First-principles data

According to r2SCAN, MnCu intermetallic (space group P4/nmm) has a largest atomic magnetic moment of 3.72 Bohr magnetons, a μ$_{0M}$ of 0.00 T, an absolute DOS spin polarization at E$_F$ of 0.00 % and a lowest energy among non-FM spin configurations, referenced to FM of -249.4 meV per magnetic atom. According to r²SCAN+rVV10, simple cubic elemental bismuth (space group Pm$\bar{3}$m) (without spin polarization) has a formation energy of 0.05 eV per atom. At the r2SCAN level, VPdAu (space group Imm2) shows a largest atomic magnetic moment of 1.94 Bohr magnetons, a μ$_{0M}$ of 0.00 T, an absolute DOS spin polarization at E$_F$ of 0.00 % and a lowest energy among non-FM spin configurations, referenced to FM of -168 meV per magnetic atom. According to r²SCAN+DMFT at 600 K, the nickel palladium telluride Ni$_3$Pd$_6$Te (space group C2/m) (double counting: following, bands: r2scan, kelvin: 600) has a smaller of the magnetic-ion shares of the valence and conduction band edge states in DMFT, taken as 0 when no gap exists or a wide band sets it of 0.00 %. At the r²SCAN+rVV10 level, AlMgOP (space group P2) shows a cell volume per atom of 15.3 Å³ per atom. According to r2SCAN, AlInS$_6$Si$_2$ (space group I4/mcm) has a cell volume per atom of 26.7 Å³ per atom. At the r2SCAN level, the strontium scandium iridium oxide SrSc$_2$IrO$_6$ (space group P1) (remark: the magnetic order is undecided) shows a net magnetic moment μ of 0.00 μ_B/atom. At the r2SCAN level, Fe2Be17 (space group R-3m) shows a largest atomic magnetic moment of 1.48 Bohr magnetons, a μ$_{0M}$ of 0.00 T, an absolute DOS spin polarization at E$_F$ of 0.00 % and a lowest energy among non-FM spin configurations, referenced to FM of -12 meV per magnetic atom. According to r²SCAN+U, LiMg2CoMn2O8 (space group P43212) has a net magnetic moment μ of 0.43 μ_B/atom. At the r2SCAN level, Ag2RhHfO5 (space group P1) shows a cell volume per atom of 12.8 Å³ per atom. At the r²SCAN+U level, the cadmium iron vanadium oxide CdFe$_4$V$_2$O$_{12}$ (space group R3m) shows a cell volume per atom of 12.2 Å³ per atom. At the r2SCAN level, L10 NiPt (space group P4/mmm) shows a net magnetic moment μ of 0.65 μ_B/atom. As measured, Ni0.5Pt0.5 (alloy, Fm-3m) has a saturation moment per atom of 0.22 μB (average moment per atom). According to r2SCAN, the (11-1) surface of V2O5 (space group P21/c) has a surface energy per unit area of 0.36 J/m^2. At the r²SCAN+rVV10 level, AsLaTe (space group Pnma) shows a net magnetic moment μ of 0.00 μ_B/atom. According to r²SCAN+rVV10, CuGaGeP$_3$ (space group Pnnm) has a net magnetic moment μ of 0.00 μ_B/atom. According to PBEsol, the cobalt nickel palladium boride CoNi$_4$PdB$_2$ (space group Pmn2$_1$) has an incompressibility of 248 GPa.